SiSe2 in Ibam, no. 72, uniaxial [001] strain of -2.4% by PBE+D3(BJ) -> lattice constant a 5.697 angstrom, b 9.736 angstrom, lattice constant c 5.700 angstrom, calculated density 3.908 g cm⁻³, average nearest-neighbor distance ⟨d_NN⟩ 2.292 angstrom, shortest Se–X distance (X in the first shell) 2.292 angstrom [measured: SiSe2 (Ibam): a = 5.76, b = 6.03, c = 9.76 Å (diffraction, on the paper's own axes); unstrained SiSe2 (Ibam): density = 3.65 g/cm³]
LiAg2 in P2/m, no. 10, uniaxial [010] strain of +1% by DFT (LDA) -> lattice constant a 4.651 angstrom, b 2.886 angstrom, lattice constant c 6.809 angstrom, calculated density 8.217 g cm⁻³, average nearest-neighbor distance ⟨d_NN⟩ 2.658 angstrom, shortest Li–X distance (X in the first shell) 2.631 angstrom
MnP-type NiGe, uniaxial [100] strain of -1.5% by DFT (PBE) -> lattice constant a 5.310 angstrom, b 3.514 angstrom, lattice constant c 5.852 angstrom, calculated density 7.990 g cm⁻³, average nearest-neighbor distance ⟨d_NN⟩ 2.348 angstrom, shortest Ge–X distance (X in the first shell) 2.348 angstrom [measured: NiGe (Pnma): a = 5.4, b = 3.45, c = 5.85 Å (powder, X-ray diffraction, on the paper's own axes)]
AlBNP in P3m1 by DFT (PBE) -> lattice constant a 3.173 angstrom, lattice constant c 5.331 angstrom, calculated density 2.957 g cm⁻³, average nearest-neighbor distance ⟨d_NN⟩ 1.777 angstrom, shortest P–X distance (X in the first shell) 1.982 angstrom, longest P–neighbour distance in the first coordination sphere 1.982 angstrom
ordered Ge0.5Si2.5N4 in Pm, no. 6 by DFT (r2SCAN) -> lattice constant a 7.659 angstrom, b 2.934 angstrom, lattice constant c 7.685 angstrom, calculated density 3.603 g cm⁻³, average nearest-neighbor distance ⟨d_NN⟩ 1.736 angstrom, β (conventional cell) 119.8 deg
AlB2N3 in Cmcm by rev-vdW-DF2 -> lattice constant a 2.677 angstrom, b 14.38 angstrom, lattice constant c 6.529 angstrom, calculated density 2.396 g cm⁻³, average nearest-neighbor distance ⟨d_NN⟩ 1.492 angstrom, shortest Al–X distance (X in the first shell) 1.723 angstrom
InAl2N3 in Cc, no. 9, -0.75% biaxial strain parallel to (010) by DFT (PBEsol) -> lattice constant a 9.665 angstrom, b 5.669 angstrom, lattice constant c 6.062 angstrom, calculated density 4.942 g cm⁻³, average nearest-neighbor distance ⟨d_NN⟩ 1.923 angstrom, shortest N–X distance (X in the first shell) 1.870 angstrom
ZrTiO4 in P21 by DFT (PBEsol) -> lattice constant a 4.954 angstrom, b 5.054 angstrom, lattice constant c 5.124 angstrom, calculated density 5.327 g cm⁻³, average nearest-neighbor distance ⟨d_NN⟩ 1.984 angstrom, β (conventional cell) 99.29 deg [measured: ZrTiO4 (orthorhombic, Pbcn): density = 5.15 g/cm³ (theoretical density from unit cell)]
Mg2PtO4 in Imma by DFT (LDA) -> lattice constant a 5.868 angstrom, b 6.101 angstrom, lattice constant c 8.418 angstrom, calculated density 6.782 g cm⁻³, average nearest-neighbor distance ⟨d_NN⟩ 1.981 angstrom, shortest O–X distance (X in the first shell) 1.930 angstrom
AuBiCr2O6 in R3, no. 146 by PBE+U -> lattice constant a 5.488 angstrom, lattice constant c 13.97 angstrom
MoAg in Cmmm, -1.6% biaxial strain in the (001) plane by DFT (PBEsol) -> lattice constant a 3.661 angstrom, b 3.684 angstrom, lattice constant c 4.575 angstrom, calculated density 10.97 g cm⁻³, average nearest-neighbor distance ⟨d_NN⟩ 2.597 angstrom, shortest Ag–X distance (X in the first shell) 2.597 angstrom
MnP-type NiSi, -3% biaxial strain parallel to (001) by DFT (PBE) -> lattice constant a 4.991 angstrom, b 3.288 angstrom, lattice constant c 5.792 angstrom, calculated density 6.065 g cm⁻³, average nearest-neighbor distance ⟨d_NN⟩ 2.267 angstrom, shortest Ni–X distance (X in the first shell) 2.267 angstrom [measured: NiSi (Pnma): a = 5.182, b = 3.334, c = 5.619 Å (powder X-ray diffraction, on the paper's own axes); unstrained NiSi (B31 (MnP type), Pnma): density = 5.86 g/cm³]
Dy2Co17B3 in R-3m, no. 166 by DFT (PBE) -> lattice constant a 8.589 angstrom, lattice constant c 12.25 angstrom
TaWS3Se in P3m1, no. 156 by PBE+D3(BJ) -> lattice constant a 3.256 angstrom, lattice constant c 12.24 angstrom, calculated density 7.980 g cm⁻³, average nearest-neighbor distance ⟨d_NN⟩ 2.457 angstrom
RuIr in R-3m by DFT (r2SCAN) -> lattice constant a 2.700 angstrom, lattice constant c 13.24 angstrom, calculated density 17.48 g cm⁻³, average nearest-neighbor distance ⟨d_NN⟩ 2.700 angstrom, shortest Ir–X distance (X in the first shell) 2.700 angstrom, longest Ir–neighbour distance in the first coordination sphere 2.702 angstrom
BaMnSb2 in I4/mmm, no. 139, under 2 GPa pressure by DFT (PBEsol) -> lattice constant a 4.330 angstrom, lattice constant c 23.60 angstrom, calculated density 6.542 g cm⁻³, average nearest-neighbor distance ⟨d_NN⟩ 2.964 angstrom, shortest Sb–X distance (X in the first shell) 2.665 angstrom, longest Sb–neighbour distance in the first coordination sphere 3.062 angstrom [measured: BaMnSb2 (I4/mmm) at ambient pressure: a = 4.53, c = 24.34 Å (diffraction)]